Calculated properties

orthorhombic Zr2NiZnGe2 (Immm, No. 71), (010) surface, 5.7 Å thick film by GGA-PBEsol -> surface formation energy 2.09 J m-2
BiAsF10 (P4/m) by PBE+D3 -> polycrystalline shear modulus in the Voigt-Reuss-Hill approximation 14.09 GPa, Young's modulus E in the Hill approximation 34.79 GPa, highest Γ-point phonon frequency of the simulation cell 671.3 1/cm, Poisson's ratio νH in the Hill approximation 0.235
orthorhombic Ca2Ag7 (Cmcm, No. 63) by GGA-PBE -> atomic volume 21.1 Å³/atom
hexagonal WMoSe2Te2 (P-6m2, No. 187), neutral tellurium antisite on the tungsten site, 24-atom cell, μi = μi(pure element) by vdW-DF-cx (remark: doubtful: it includes the strain energy of another functional's geometry) -> formation enthalpy 4.32 eV
trigonal ZnSiN2 (P3m1, No. 156) by GGA-PBE -> bulk elastic modulus 168 GPa
monoclinic Ge4SSe2Te (Pm, No. 6), arsenic-for-selenium substitution (site 1 of 2), on 1 of 8 sublattice sites by rVV10 -> substitution energy 1.18 eV
TaW (Cmmm), (100) surface, 6.5 Å film by r²SCAN -> electron work function 4.01 eV
monoclinic SnGeSb4S8 (Cm, No. 8) by LDA -> atomic volume 22.3 Å³/atom
Ti5Al2C3 MAX phase, hafnium-for-titanium substitution (site 1 of 3), on 1 of 20 sublattice sites by r²SCAN (remark: doubtful: it includes the strain energy of another functional's geometry) -> substitution energy 0.29 eV
Ni3Pt5GeSi7 (Pm) by GGA-PBEsol -> electronic density of states near the Fermi level (within about 0.4 eV) 0.298 states/eV per atom
chalcopyrite AgGaS2 (I-42d, No. 122), (110) surface, 18.0 Å thick film by GGA-PBEsol -> surface formation energy 0.43 J m-2
GaN, thin film exposing the (10-10) face, approx. thickness 14 Å, B instead of the outermost Ga by GGA-PBEsol -> E_vac − E_VBM 5.92 eV
monoclinic HfTiS2Se2 (Pm, No. 6), 2D form, 1-layer-thick film by PBE+D3(BJ) (remark: doubtful) -> electronic density of states near the Fermi level (within about 0.2 eV) 0.125 states/eV per atom
Fe2TaVO8 (Amm2) by SCAN -> maximum local spin moment 4.148 μB
orthorhombic CeLaTe6 (Amm2, No. 38) by r²SCAN -> net spin moment 0.10 μB/atom
trigonal ordered MnS0.5Se0.5 (P3m1, No. 156), (11-20) surface, 8.0 Å thick film by GGA-PBEsol (remark: not the ground state) -> surface formation energy 0.46 J m-2
trigonal TaNbC (P3m1, No. 156) by SevenNet-l3i5 (machine-learned potential) -> C44 71.19 GPa, Poisson's ratio νH in the Hill approximation 0.326
orthorhombic Ba2HgBi2 (Ibam, No. 72) by revTPSS (remark: doubtful: it includes the strain energy of another functional's geometry) -> E_f -0.78 eV per atom
tetragonal RuCuAl4 (I422, No. 97), (100) surface, 5.9 Å thick film by GGA-PBE (remark: doubtful: it includes the strain energy of another functional's geometry) -> surface formation energy 1.66 J m-2
rhombohedral ordered In0.5Ga0.5S (R3m, No. 160), 2D form, layer count 2 by HSE06@PBE (remark: doubtful) -> EA 4.62 eV
YNbO4 (P21) by GGA-PBEsol -> atomic volume 11.8 Å³/atom; vs experiment: YNbO4 (C2/c): volume 12.22 Å³/atom (diffraction)
orthorhombic HfTi2VO8 (Cmmm, No. 65) by r²SCAN (remark: doubtful) -> spin polarisation near the Fermi level 99.67 %
V3Mn (Cmmm), (010) surface, 4.2 Å film by GGA-PBE (remark: doubtful) -> electron work function 4.69 eV
orthorhombic NaCdSb (Pnma, No. 62), (010) surface, 7.1 Å thick film by GGA-PBEsol -> EA 3.71 eV